Simulation summary

* ordered Mg0.5Zn0.5O (C2/m), +3% equibiaxial strain in (001): GGA-PBEsol electron effective mass 0.25 mₑ
* Ge2CO6 (C2): GGA-PBEsol calculated lowest direct band-gap energy E_dir 3.782 eV
* ordered Hf0.5Zr0.5Se2, free-standing 2D crystal: GGA-PBEsol IP 5.5 eV
* CdBrI, free-standing 2D crystal, ε_biax = +0.8% in plane: WC (remark: doubtful) EA 3.8 eV
* Pb2BiTaO6 (Amm2): HSE06@PBE calculated band-gap energy 2.4 eV
* rock-salt CaO (Fm-3m): revPBE+D3(BJ) bulk modulus K 111 GPa; vs observed: bulk modulus 105.9 GPa (lime, adiabatic, ultrasonic)
* BeO (F-43m), -1.6% biaxial strain in the (111) plane: r²SCAN calculated lowest direct band-gap energy E_dir 8.730 eV; vs observed: unstrained BeO (P63mc): band gap 10.6 eV
* 3R-MoSSe (R3m), +3% uniaxial strain along [11-20]: vdW-DF2 calculated band-gap energy 0.5 eV; vs observed: MoSSe (P3m1): band gap 1.96 eV (film, 1 layer, 13 K, scanning tunnelling spectroscopy)
* PbSnO2 (P4mm): LDA (VWN) m_h* (harmonic average over directions) 2.221 mₑ
* NaTi2O3 (P-3m1), under uniaxial strain of -2.4% in the [11-20] direction: GGA-PBE average Poisson strain 0.688 %
* wurtzite CdS (P63mc): PET-OMat-S (machine-learned potential) mean atomic volume 26 Å³ per atom; vs observed: volume 25.12 Å³/atom (diffraction)
* MnCoNi2 (Pmmm), +1.5% equibiaxial strain in (010): MEAM (force field) mean atomic volume 11 Å³ per atom
* alpha-anhydrous magnesium chloride, at a pressure of 4 GPa: PBE+D3(BJ) lowest q = 0 optical phonon frequency ν_opt (minus sign if imaginary) 175.6 cm^-1, average electronic part of the relative permittivity 3.119, n_avg (long-wavelength limit, mean over directions) 1.766, signed birefringence (n_ε − n_ω) -0.031; vs observed: MgCl2 (R-3m) at ambient pressure: refractive index 1.675 (at 589 nm)
* EuRu4Ni5Si4 (I4/mcm): PBE+U ΔH_f -0.4 eV per atom
* Sr4RuIrO8 (C2/m), -3% biaxial (010) strain at constant perpendicular cell length: GGA-PBEsol mean nearest-neighbour distance 2.050 angstrom, minimum first-shell coordination distance d_min of Ru 1.867 angstrom, maximum distance from Ru to its first-shell neighbors 2.017 angstrom
* RhCu (P-6m2): PET-OMat-S (machine-learned potential) lowest q = 0 optical phonon frequency ν_opt (minus sign if imaginary) 105.8 cm^-1
* PtNiGa2 (P4/mmm): GGA-PBE lowest q = 0 optical phonon frequency ν_opt (minus sign if imaginary) 51.09 cm^-1
* ordered Mg0.5Zn0.5Se (P63mc), at a pressure of 4 GPa: DFT-LDA mean atomic volume 22 Å³ per atom
* CoNi3Si8 (Pm-3m): DFT-LDA (remark: doubtful) density of states within about 0.4 eV of the Fermi energy 0.189 states/eV per atom
* ordered Zr0.5Hf0.5Se1.5Te0.5, free-standing 2D crystal: r²SCAN work function φ 5.0 eV
* Mo2ZrVSe8 (P-3m1): r2SCAN+rVV10 total magnetic moment per atom 0.1 μB per atom
* ordered InSe0.75S0.25 (P3m1): PET-MAD-S 1.6+D3(BJ) (machine-learned potential) arithmetic mean of the Voigt and Reuss shear moduli 15.95 GPa, E_VRH 40.71 GPa, C11 72.26 GPa, C12 26.24 GPa, C13 13.18 GPa, C33 39.84 GPa
* W2CoNi (Fm-3m), at 6 GPa: SCAN (remark: doubtful) density of states within about 0.2 eV of the Fermi energy 1.456 states/eV per atom, mean carrier speed at the Fermi energy 2.948 10⁵ m/s
* Ag3Cu3Sn2 (Pm), +2.4% biaxial (001) strain at constant perpendicular cell length: r²SCAN density of states within about 0.2 eV of the Fermi energy 0.237 states/eV per atom, strain energy 11.75 meV/atom, avg. in-plane stress (+ = tension) 4.623 GPa